How well do first-principles methods describe Na2H2P2O6·6H2O (C2/c)?

Volume
- calculated, r2SCAN+rVV10: 8.89 Å³/atom
- lab: 9.38 Å³/atom (diffraction)